DFT results

* hexagonal MgZnAsF [P-6m2]: PBE atomic volume 19.4 Å^3/atom
* edgarbaileyite (Hg6Si2O7), biaxially strained by -1% in the (010) plane: PBEsol maximum distance from Hg to its first-shell neighbors 2.140 Å, lattice strain Δd/d0 of the (010) planes 2.049 %
* tetragonal LiZn intermetallic [P4/mmm]: PBEsol (remark: doubtful) mean nearest-neighbour distance 2.642 Å
* orthorhombic Si2GeO6 [C222], biaxially strained by +1% in the (001) plane: PBE theoretical E_gap 4.43 eV
* B2 ZrNi: CHGNet 0.3.0 (machine-learned potential) atomic volume 16.5 Å^3/atom [measured: ZrNi (Cmcm): volume = 16.65 Å³/atom (diffraction)]
* cubic AuAl3 intermetallic [Fm-3m]: PBE ρ_calc 6.654 g/cm3, mean nearest-neighbour distance 2.824 Å, unit cell dimension a 6.522 Å, average Al-site bond length (8 nearest neighbors) 2.824 Å
* YPd2Si2 [I4/mmm]: r2SCAN (remark: doubtful: it includes the strain energy of another functional's geometry) ΔHf -0.98 eV/atom
* trigonal lanthanum lutetium oxide [P3m1], uniaxial [0001] strain of -1%: PBEsol low-frequency dielectric constant 20.9 [measured: unstrained LaLuO3 (perovskite, Pnma): static permittivity = 22 (single crystal)]
* trigonal HfSSe [P3m1], uniaxial [1-100] strain of +0.75%: PET-OMAD-S+D3(BJ) (machine-learned potential) lowest zone-center optical phonon frequency (negative if imaginary) 113.8 cm-1
* GaB2AsSb2 [Imm2]: PBE atomic volume 20.2 Å^3/atom
* monoclinic FeCo2NiB2 (iron cobalt nickel boride) [Cm]: BLYP (remark: doubtful: it includes the strain energy of another functional's geometry) ΔHf -0.11 eV/atom
* hexagonal YSeH [P-6m2], biaxially strained by +1.5% in the (0001) plane: revPBE average electron effective mass 0.28 m0
* S [Pm-3m]: vdW-DF-cx polycrystalline Poisson's ratio ν (Hill average) 0.410, longitudinal acoustic velocity (polycrystalline average) 6.110 km/s, polycrystalline transverse sound velocity 2.384 km/s, ΘD (elastic) 312.5 K [measured: S (amorphous, glassy): Poisson's ratio = 0.379 (273 K); S (α, orthorhombic, Fddd): Debye temperature = 250 K (40 K)]
* TaSbS5 [I4mm], at 20 GPa: PBEsol atomic volume 20.1 Å^3/atom
* orthorhombic NbNiSi2 (niobium nickel silicide) [Pmm2]: PBEsol atomic volume 13.6 Å^3/atom
* SrTiO3 [Imma]: rSCAN average electron effective mass 0.62 m0 [measured: SrTiO3 (Pm-3m): electron mass = 1.8 mₑ (roughly, a density-of-states mass, at light doping, below 9 K, from the electronic specific heat, on Nb-doped single crystals)]
* orthorhombic BaFe2P2I2 [Immm]: PBEsol (remark: doubtful: the cells may differ in a second way, such as a distortion that only some of them made, so their differences needn't come from the stated change) ρ_calc 5.123 g/cm3, mean nearest-neighbour distance 2.400 Å, unit cell dimension a 5.091 Å, b 7.140 Å, c-axis lattice parameter 10.07 Å, average I-site bond length (2 nearest neighbors) 2.602 Å
* tetragonal Fe2CoNi intermetallic [P4/mmm]: r2SCAN net magnetic moment μ 2.11 Bohr magnetons per atom
* tetragonal MgLa6In intermetallic [P4/mmm]: optB88-vdW (remark: doubtful: it includes the strain energy of another functional's geometry) ΔHf -0.16 eV/atom
* rhombohedral Y4Se3 (yttrium selenide) [R-3m]: PET-OMat-S (machine-learned potential) arithmetic mean of the Voigt and Reuss shear moduli 31.62 GPa, modulus of elasticity (Hill average) 81.67 GPa, elastic modulus C11 106.3 GPa, elastic modulus C12 31.39 GPa, elastic modulus C13 53.97 GPa, elastic modulus C33 98.30 GPa
* NbC [P63/mmc]: BLYP atomic volume 13.7 Å^3/atom [measured: NbC (Fm-3m): volume = 11.16 Å³/atom (diffraction)]
* tetragonal Li8O3S [P-42m]: MACE-MPA-0 (machine-learned potential) ΔHf -1.48 eV/atom
* TiMo [C2/m]: BLYP DOS near EF (about ±0.2 eV) 1.341 states/eV per atom
* trigonal ordered Si0.5Ge0.5 [P3m1]: GFN1-xTB (tight binding) ΘD (elastic) 386.5 K
* trigonal ordered ZrS1.5Se0.5 [P3m1]: LDA theoretical E_gap 0.40 eV
* monoclinic ordered Ge0.5SiSn0.5C [Cm]: PBEsol unit cell dimension a 11.40 Å, b 3.435 Å, c-axis lattice parameter 5.063 Å, ρ_calc 4.997 g/cm3, mean nearest-neighbour distance 2.018 Å, conventional-cell β 114.5 deg
* hexagonal MnRh3B2C2 [P-6m2], +2.4% [0001] uniaxial strain, lateral dimensions fixed: r2SCAN DOS near EF (about ±0.2 eV) 0.279 states/eV per atom
* MnP-type chromium phosphide, biaxially strained by -0.75% in the (001) plane: PBEsol atomic volume 11.6 Å^3/atom [measured: unstrained CrP (Pnma): volume = 12.47 Å³/atom (diffraction)]
* cubic RuAl2Co intermetallic [Fm-3m], at 20 GPa: PBE DOS near EF (about ±0.2 eV) 0.456 states/eV per atom, mean Fermi velocity ⟨vF⟩ 5.122 10⁵ m/s
* monoclinic ordered CsSn2Cl2.5Br2.5 [Cm], uniaxial [100] strain of +2.4%: PBE theoretical E_gap 3.00 eV
* rhombohedral Zn3InScO6 (zinc indium scandium oxide) [R3m], +3% [11-20] uniaxial strain, lateral dimensions fixed: r2SCAN hole effective mass (harmonic mean over directions) 1.338 m0, elastic strain energy 7.960 meV per atom, σ (uniaxial, tension positive) 6.815 GPa
* Cu2ZnSnS4 [I-4], +3% uniaxial strain along [100]: revPBE+D3(BJ) elastic strain energy 2.349 meV per atom, σ (uniaxial, tension positive) 1.328 GPa